Task: estimate the r²SCAN+D3(BJ) result for orthorhombic Ga3PAs2 in Imm2.
Answer: volume per atom 21.8 A^3/atom

Q: What does DFT (LDA) give for orthorhombic In2TeS in Fmmm?
A: The volume per atom is 26.6 A^3/atom.

Q: What does MACE-MPA-0 (machine-learned potential) give for rhombohedral Mg2SnGeO6 in R3 (-0.8% uniaxial strain along [1-100])?
A: The volume per atom is 10.9 A^3/atom.

Q: What does DFT-PBE give for trigonal LaLuSc2O6 in P-3m1?
A: The volume per atom is 14.4 A^3/atom.

Task: estimate the CHGNet 0.3.0 (machine-learned potential) result for Mg2Cd2ZnHgTe6 in C2 (+0.5% biaxial strain in the (100) plane).
Answer: volume per atom 34.5 A^3/atom

Q: What does PBE+D3(BJ) give for MgSn2O3 in P21/m (+2.4% uniaxial strain along [010])?
A: The volume per atom is 17.1 A^3/atom.

Q: What does MACE-MPA-0 (machine-learned potential) give for MnTe in P63/mmc (remark: not the ground state)?
A: The volume per atom is 23.9 A^3/atom.
In the lab, MnTe (Fm-3m) shows a volume of 26.73 Å³/atom (diffraction).

Task: estimate the DFT-PBE result for monoclinic Lu4AlNbO10 in Cc.
Answer: volume per atom 14.5 A^3/atom

Task: estimate the DFT-r2SCAN result for TiSiC2 in P3m1 (+2% biaxial strain in the (0001) plane).
Answer: volume per atom 12.1 A^3/atom

Task: estimate the MACE-MPA-0+D3(BJ) (machine-learned potential) result for triclinic As2S3 in P-1 (-2.25% uniaxial strain along [100]) (remark: doubtful: a label or description may not fit the structure that was computed).
Answer: volume per atom 23.9 A^3/atom
Measurements on unstrained As2S3 (P-1) find a volume of 24.42 Å³/atom (diffraction).

Q: What does Vashishta (force field) give for wurtzite InP in P6_3mc (-1% biaxial strain in the (11-20) plane)?
A: The volume per atom is 25.5 A^3/atom.
In the lab, unstrained InP (F-43m) shows a volume of 25.03 Å³/atom (diffraction).

Task: estimate the PBE+D3(BJ) result for WMo3S3Se5 in P3m1 (-2.4% biaxial strain in the (0001) plane).
Answer: volume per atom 18.0 A^3/atom

Q: What does rigid-ion Morse (force field) give for clinoenstatite-type MgGeO3 (+2.4% uniaxial strain along [001])?
A: The volume per atom is 12.3 A^3/atom.
Experimentally, unstrained MgGeO3 (C2/c) has a volume of 10.88 Å³/atom (293 K, diffraction).

Q: What does DFT-PBEsol give for tetragonal Sr2PH in P4/mmm?
A: The volume per atom is 24.1 A^3/atom.

Task: estimate the PET-OMat-S (machine-learned potential) result for trigonal BiNb2SbS4 in P-3m1 (-0.5% biaxial strain in the (0001) plane).
Answer: volume per atom 21.5 A^3/atom

Q: What does DFT (LDA) give for B4 MgO?
A: The volume per atom is 11.7 A^3/atom.
Experimentally, MgO (Fm-3m) has a volume of 9.35 Å³/atom (300 K, diffraction).

Task: estimate the DFT-PBEsol result for InBAlN3 in P21.
Answer: volume per atom 9.9 A^3/atom

Q: What does DFT-PBE give for trigonal Ti3Mo3Al2C4 in P3m1 (-1% biaxial strain in the (10-10) plane)?
A: The volume per atom is 12.3 A^3/atom.

Task: estimate the MACE-MPA-0 (machine-learned potential) result for cubic BaEu3O4 in Pm-3m.
Answer: volume per atom 18.1 A^3/atom

Q: What does DFT-PBEsol give for monoclinic CoV2Se4 in C2/m (+2% uniaxial strain along [100])?
A: The volume per atom is 16.3 A^3/atom.

Q: What does DFT-PBEsol give for rhombohedral Sr2NCl in R-3m (-1% biaxial strain in the (0001) plane)?
A: The volume per atom is 22.1 A^3/atom.
Experiment gives unstrained Sr2NCl (R-3m) a volume of 22.81 Å³/atom (diffraction).

Task: estimate the DFT-PBEsol result for cubic MnTi2O4 (+2% uniaxial strain along [001]).
Answer: volume per atom 10.9 A^3/atom

Task: estimate the DFT-PBEsol result for rhombohedral RuNiAl4 in R-3m (+2% biaxial strain in the (10-10) plane).
Answer: volume per atom 16.0 A^3/atom

Task: estimate the DFT-PBE result for monoclinic WHfO4 in P2/c.
Answer: volume per atom 11.9 A^3/atom